Simulation summary

1. zinc-blende boron antimonide(110), 9.2 Å thick layer: DFT (r2SCAN) surface energy per unit area 1.32 J/m^2
2. IrO4Ti (Cmmm): DFT (r2SCAN) density of states within about 0.2 eV of the Fermi energy 0.371 states/eV per atom
3. φ-AgIn2(101), 8.7 Å thick layer: DFT (PBEsol) surface energy per unit area 0.63 J/m^2
4. ordered Sn0.5Ge0.5Te0.25Se0.75, two-dimensional (2D) nanosheet: PET-MAD-S 1.6 (machine-learned potential) (remark: doubtful: it relaxed to a cell whose proportions differ from the given one's by over 8%) formation energy from the elements -0.17 eV per atom
5. C11b tungsten disilicide(001), 15.6 Å thick layer: optB88-vdW (remark: doubtful: it includes the strain energy of another functional's geometry) surface energy per unit area 2.50 J/m^2
6. PbS2Sn (P4/mmm): MS2 (remark: doubtful: it includes the strain energy of another functional's geometry) energy of mixing ΔE_mix (reference states: PbS and SnS, both in space group Fm-3m) 7.135 meV/atom
7. Ge2PdPt (Pmn2_1): PET-OMat-S (machine-learned potential) volume 16.8 Å^3/atom
8. BeZnS2 (R3m): DFT (PBEsol) volume 16.7 Å^3/atom
9. AlGa2P4Sc (I2_12_12_1): PET-MAD-S 1.6 (machine-learned potential) energy of mixing ΔE_mix (reference states: GaAlP2 and GaScP2, both in space group P-4m2) 28.22 meV/atom
10. chalcopyrite ZGP (I-42d), neutral P-site vacancy (V_P), 32-atom host supercell: DFT-LDA (remark: doubtful) net μ_spin per cell 0.001 μB, maximum atom-resolved spin moment 0.000 μB
11. AuCoZr4 (I422): RPBE density of states within about 0.2 eV of the Fermi energy 1.283 states/eV per atom
12. AuGa (Pnma), (010) surface, 3.7 Å film: RPBE vacuum work function 4.42 eV
13. NbO5Ta(100) (Pmn2_1), 7.6 Å thick layer: DFT (PBEsol) EA 3.99 eV
14. indium(III) antimonide: PBE+D3(BJ) volume 35.5 Å^3/atom [lab value: volume = 34.12 Å³/atom (diffraction)]
15. silicon arsenide, two-dimensional (2D) nanosheet: DFT (r2SCAN) computed VBM–CBM gap 2.04 eV
16. Y3AlIn2N6 (P3m1): DFT (PBE) (remark: doubtful: it includes the strain energy of another functional's geometry) energy of mixing ΔE_mix (reference states: YAlN2 and YInN2, both in space group P3m1) 17.56 meV/atom